Computed values

C$_{20}$H$_{10}$N$_{4}$O$_{2}$ (P-1); HSE06+D3(BJ); electron band mass 1.97 m_0
CaCdCu$_{4}$O$_{6}$ (Pmm2); vdW-DF3-opt1; near-Fermi-level density of states (DOS, window half-width ≈ 0.4 eV) 0.288 states/eV per atom
NbMoCu$_{3}$Al$_{3}$ (Pmm2), under uniaxial strain of -1.2% in the [001] direction; r²SCAN; mean atomic volume 14.2 Å^3/atom
Ti$_{4}$PbSiN$_{2}$ (P-6m2); r2SCAN+SOC; mean atomic volume 13.7 Å^3/atom
Rb$_{2}$PdH$_{6}$ (Fm-3m); PBEsol0; lowest optical phonon frequency at Γ (imaginary shown as negative) 76.37 cm⁻¹
SnTi$_{2}$S$_{2}$Se$_{4}$ (P3m1); OFR2; near-Fermi-level density of states (DOS, window half-width ≈ 0.2 eV) 0.130 states/eV per atom
Lu$_{2}$S$_{3}$ (Pnma), same cell size and shape as Sb$_{2}$S$_{3}$; CAM-B3LYP (remark: doubtful); Im(ñ) at 589 nm 0.000
Mo2VReS8 (Imm2), (010) in-plane biaxial strain of +1.2%; rev-vdW-DF2; mean atomic volume 17.8 Å^3/atom
L12 TaCo$_{3}$ (Pm-3m); rSCAN; near-Fermi-level density of states (DOS, window half-width ≈ 0.2 eV) 0.734 states/eV per atom; average electron speed at the Fermi level 2.920 10⁵ m/s
Mg$_{2}$Hg$_{2}$Zn$_{3}$CdS$_{8}$ (Pm); PBEsol; E$_{onset}$ (α = 10 μm⁻¹) 2.799 eV; reflectivity R(λ = 589 nm) 21.82 %; refractive index at a wavelength of 589 nm 2.724; Im(ñ) at 589 nm 0.262; refractive index at a wavelength of 193 nm 2.351; Im(ñ) at 193 nm 1.845
Sn3Ge3S2Te4 (Pm); MACE-MPA-0 (machine-learned potential); lowest optical phonon frequency at Γ (imaginary shown as negative) 13.56 cm⁻¹
Ti$_{3}$Pb (Pm-3m); PET-OMat-S (machine-learned potential); bulk modulus B 104 GPa
La$_{8}$Hg$_{2}$Ag (C2/m); PET-MAD-S 1.6 (machine-learned potential) (remark: doubtful: it relaxed to a cell whose proportions differ from the given one's by over 8%; without LO-TO splitting); maximum zone-center phonon frequency (no LO-TO splitting) 119 cm⁻¹
Ti$_{3}$W$_{3}$Al$_{2}$C$_{4}$ (P3m1), under uniaxial strain of -1.6% in the [0001] direction; r²SCAN; near-Fermi-level density of states (DOS, window half-width ≈ 0.4 eV) 0.362 states/eV per atom; total energy per atom referenced to zero strain 3.204 meV/atom; uniaxial normal stress (compression negative) -5.178 GPa
RuRh$_{4}$Ni$_{5}$ (P3m1), +0.75% (0001) biaxial strain; PET-OMat-S (machine-learned potential); mean atomic volume 12.8 Å^3/atom
Ru$_{9}$Ni (P-6m2); PET-OMat-S (machine-learned potential); mean atomic volume 13.5 Å^3/atom
Ni$_{8}$N (Fm-3m), under uniaxial strain of +1.5% in the [001] direction; HSE06 (remark: doubtful: the run may have ended in a false, metastable or unconverged electronic or spin state); net magnetic moment μ 0.60 Bohr magnetons per atom
Sn$_{4}$PbZnSe$_{6}$ (C2/m); r²SCAN; directional harmonic mean hole mass ⟨1/m$_{h}$*⟩⁻¹ 0.161 m_0; median optical excitation energy 2.467 eV
CdPb3Se2Te2 (R3m); PET-MAD-S 1.6 (machine-learned potential); bulk modulus B 43 GPa
CsCl-type CoSi (Pm-3m); N12; near-Fermi-level density of states (DOS, window half-width ≈ 0.2 eV) 0.935 states/eV per atom; average electron speed at the Fermi level 2.549 10⁵ m/s; spin polarization P close to the Fermi level -52.45 %; highest spin magnetic moment among all atomic sites 0.460 Bohr magnetons
Cu$_{3}$Nb$_{2}$S$_{8}$ (P-3m1); r2SCAN+rVV10; ΔE$_{f}$ -0.59 eV atom⁻¹
Ga$_{4}$NP$_{2}$As (Cm), under uniaxial strain of -3% in the [001] direction; r²SCAN; mean atomic volume 18.0 Å^3/atom
CF$_{4}$ (C2/c), at p = 2 GPa; vdW-DF-C09; lowest optical phonon frequency at Γ (imaginary shown as negative) 54.68 cm⁻¹
CaMgC2N4 (R-3m); PBEsol; directional harmonic mean hole mass ⟨1/m$_{h}$*⟩⁻¹ 1.093 m_0; modulus of rigidity (Hill average) 20.90 GPa; VRH Young's modulus 58.01 GPa; stiffness matrix element C11 111.3 GPa; stiffness matrix element C12 45.56 GPa
Ag$_{4}$SnSb (P4mm); HSE06; bulk modulus B 74 GPa
Mn$_{3}$Fe$_{2}$Ni (P3m1); PET-OMat-S (machine-learned potential); modulus of rigidity (Hill average) 82.35 GPa; VRH Young's modulus 191.7 GPa; stiffness matrix element C11 244.2 GPa; stiffness matrix element C12 52.52 GPa; stiffness matrix element C13 -4.43 GPa; stiffness matrix element C33 279.8 GPa
Ba2PtCuSb2 (P-6m2); TPSS; near-Fermi-level density of states (DOS, window half-width ≈ 0.2 eV) 0.414 states/eV per atom
CaPb$_{4}$Te$_{5}$ (I4/m); PET-OMat-S (machine-learned potential); bulk modulus B 39 GPa
Li$_{2}$WS$_{4}$ (I-42m); rev-vdW-DF2; mean atomic volume 24.1 Å^3/atom
Zn5CrNi2O8 (P4/mmm); PBEsol (remark: without LO-TO splitting); maximum zone-center phonon frequency (no LO-TO splitting) 480 cm⁻¹
C$_{4}$H$_{8}$N$_{10}$O$_{8}$ (P-1); SevenNet-0+D3(BJ) (machine-learned potential); mean atomic volume 9.9 Å^3/atom; vs experimental value: volume 9.79 Å³/atom (296 K, diffraction)
InGa$_{2}$Al$_{3}$P$_{6}$ (P3m1); r²SCAN; ΔE$_{f}$ -0.58 eV atom⁻¹